Calculated properties

Formula	Space group	Case	Method	Remark	Average volume per atom [Å³/atom]	expt.
Nb3TaC3	R3m	-	MACE-MPA-0 (machine-learned potential)	-	12.6	-
Cu4Ag2Al9	C2/m	-	r2SCAN	-	14.7	-
KYIn2Cl6	R3	R3 order with 100% unlike pairs	PET-MAD-S 1.6 (machine-learned potential)	-	33.1	-
α-Zn2V2O7	C2/c	-	PET-MAD-S 1.6 (machine-learned potential)	-	13.1	Zn2V2O7 (C2/m): volume = 12.71 Å³/atom (diffraction)
Nb2SeS	Pmm2	Pmm2 order with 50% unlike pairs	PBEsol	-	16.3	-
Al5C3N	P63mc	-	PET-MAD-S 1.6+D3(BJ) (machine-learned potential)	-	11.2	volume = 11.22 Å³/atom (diffraction)
Ta3Ni4	I4/mmm	-	EAM (force field)	doubtful: it relaxed to a cell whose proportions differ from the given one's by over 8%	13.5	-
8H-ZnS	-	+1.2% biaxial strain in the (11-20) plane	HSE06	-	20.2	unstrained ZnS (8-layer polytype, P63mc): volume = 19.71 Å³/atom (diffraction)
Ga4SnSb2Te	Fmm2	-	r2SCAN+D3(BJ)	-	28.9	-
AgSbF4	P4/mmm	-	r2SCAN	-	14.5	-
Ca2CrNbO6	C2/m	-	r2SCAN	-	11.6	-
C14H18Au2Cl4N2	C2/m	-	SevenNet-l3i5+D3(BJ) (machine-learned potential)	-	10.8	volume = 11.88 Å³/atom (298 K, diffraction)